DFT results

We ran BEEF-vdW on LiSrAlF6 in P-31c and found that its ΔE_f is -3.73 eV atom⁻¹.

We ran BLYP on Sn3CdCs2Se8 in P2_12_12_1 (remark: it relaxed far from the starting structure) and found that its computed band gap is 1.26 eV. As measured, Sn3CdCs2Se8 (P212121) has a band gap of 2.16 eV (orthorhombic).

We ran BLYP on alpha-CuSCN and found that its lattice constant a is 6.926 Å, its unit cell dimension b is 11.149 Å and its c lattice constant is 7.494 Å. Experiment gives it a = 6.662, b = 10.994, c = 7.224 Å (diffraction, on the paper's own axes).

When Ag2Gd in I4/mmm is calculated with PBEsol, the lattice constant a is 3.694 Å and the c lattice constant is 9.229 Å. Measurements on it find a = 3.728, c = 9.296 Å (MoSi2 type, X-ray diffraction).

When W2BiSmO9 in Pnma is calculated with HSE06, the lattice constant a is 32.533 Å, the unit cell dimension b is 5.675 Å and the c lattice constant is 4.000 Å. In experiments on it, a = 32.38, b = 5.664, c = 3.996 Å (293 K, diffraction, on the paper's own axes).

We ran BEEF-vdW on monoclinic GeP in C2/m and found that its V/N is 24.1 Å³ per atom. In the lab, it shows a volume of 20.75 Å³/atom (90 K, diffraction).

We ran rVV10 on A15 SnNb3 and found that its shear modulus of a randomly oriented polycrystal is 32.6 GPa, its polycrystalline elastic modulus E is 91.7 GPa, its ν_iso is 0.405, its single-crystal elastic constant C11 is 225 GPa, its single-crystal elastic constant C12 is 129 GPa and its single-crystal elastic constant C13 is 129 GPa. In the lab, it shows a Young's modulus of 130 GPa (A15, polycrystal, 300 K, reacted layer, about 1-2 at.% Cu, slightly Sn-poor, vibrating reed), a C11 of 253.8 GPa (single crystal, 300 K, 24.5 at.% Sn, ultrasonic) and a C12 of 112.4 GPa (single crystal, 300 K, 24.5 at.% Sn, ultrasonic).

When ScGdS3 in Pnma is calculated with B3LYP, the computed band gap is 3.28 eV. Experimentally, it has a band gap of 2.1 eV (optical band gap).

We ran HSE06 on scheelite-type MoBaO4 (remark: of the electrons alone, at long wavelengths) and found that its optical index n is 1.79 and its double refraction is 0.00910.

We ran HSE06 on Ba5In4Te4S7 in Imm2 (on the r2SCAN+rVV10 structure) and found that its computed minimum direct band gap is 2.05 eV. Experimentally, it has a band gap of 2.13 eV (optical absorption edge).

When Cs2TlAgBr6 in Fm-3m is calculated with PBEsol, the lattice constant a is 11.007 Å. In the lab, it shows a = 11.08 Å.

When KZn4B3O9 in P2/c is calculated with HSE06+D3, the ΔE_f is -2.06 eV atom⁻¹.

When Ga3SmK3B12S12I in P6_322 is calculated with MS2, the V/N is 21.0 Å³ per atom. In experiments on it, the volume is 21.05 Å³/atom (293 K, diffraction).

When BaHo2ZnO5 in Pnma is calculated with PBE, the static dielectric constant κ is 22.7. Experimentally, it has a static permittivity of 17.2 (ceramic, at 9.8 GHz).

We ran r2SCAN0 on HoPO4 in I41/amd and found that its ΔE_f is -3.40 eV atom⁻¹. Measurements on it find a formation enthalpy of -1972 kJ/mol (powder, 298.15 K, oxide-melt solution calorimetry).

When Heusler GaFeCo2 is calculated with BLYP, the lattice constant a is 5.806 Å. Experimentally, it has a = 5.737 Å.

When marcasite FeTe2 in Pnnm is calculated with optB88-vdW, the lattice constant a is 5.290 Å, the unit cell dimension b is 6.286 Å and the c lattice constant is 3.897 Å. Experiment gives FeTe2 (Pnnm) a = 5.29, b = 6.27, c = 3.86 Å (on the paper's own axes).

When Tl2Hg3S4 in C2/c (on the r2SCAN+rVV10 structure) is calculated with DD-RSH-CAM with spin-orbit coupling, the computed minimum direct band gap is 2.39 eV.

We ran RPBE on rock-salt KCl in Fm-3m (remark: without LO-TO splitting) and found that its highest phonon wavenumber at q = 0 (without LO–TO splitting) is 105 cm-1. Measurements on it find a highest zone-centre phonon of 145.4 cm⁻¹.

We ran r2SCAN0 on NaCl-type YbSe and found that its computed minimum direct band gap is 2.28 eV.

We ran r2SCAN on α′-V2NaO5 (remark: in its own antiferromagnetic order) and found that its net magnetization is 0.00 Bohr magnetons per atom.

When In6S7 in P2_1/m is calculated with BEEF-vdW, the V/N is 24.7 Å³ per atom. Measurements on it find a volume of 22.86 Å³/atom (diffraction).

When GaCr2C in P6_3/mmc is calculated with r2SCAN+rVV10, the single-crystal elastic constant C33 is 291 GPa, the single-crystal elastic constant C44 is 105 GPa and the single-crystal elastic constant C66 is 85.4 GPa.

When CaF2 in Fm-3m is calculated with r2SCAN+D3, the V/N is 13.3 Å³ per atom. When CaF2 (Fm-3m) is measured, the volume is 13.59 Å³/atom (298 K, diffraction).

When K2ZnSn2Se6 in P4/ncc is calculated with AM05, the ΔE_f is -0.71 eV atom⁻¹.

We ran PBE0 on CdSmCsSe3 in Cmcm and found that its V/N is 33.2 Å³ per atom. In experiments on it, the volume is 31.66 Å³/atom (153 K, diffraction).

We ran r2SCAN0 on ilmenite NiTiO3 in R-3 and found that its computed minimum direct band gap is 5.72 eV.

We ran PBE+D3 on perovskite ScSmO3 and found that its static dielectric constant κ is 25.5. Measurements on it find a static permittivity of 18 (perovskite, single crystal).

When Pb4V2O4(Se2O5)(SeO3)4 in Fdd2 is calculated with LAK, the V/N is 15.7 Å³ per atom. Experimentally, Pb4V2O4(Se2O5)(SeO3)4 (Fdd2) has a volume of 15.07 Å³/atom (296 K, diffraction).

When L12 Pt3Fe is calculated with r2SCAN, the ΔE_f is -0.30 eV atom⁻¹. Experimentally, it has a formation enthalpy of -82.78 kJ/mol (high-temperature direct synthesis calorimetry).

We ran vdW-DF2 on α-quartz-type GaAsO4 and found that its ΔE_f is -1.50 eV atom⁻¹. In experiments on it, the formation enthalpy is -240.6 kcal/mol, or -1.739 eV/atom (298 K).

When FeSi2 in Cmce is calculated with HSEsol, the ΔE_f is -0.18 eV atom⁻¹. As measured, it has a formation enthalpy of -18.6 kcal/mol, or -0.269 eV/atom (298 K).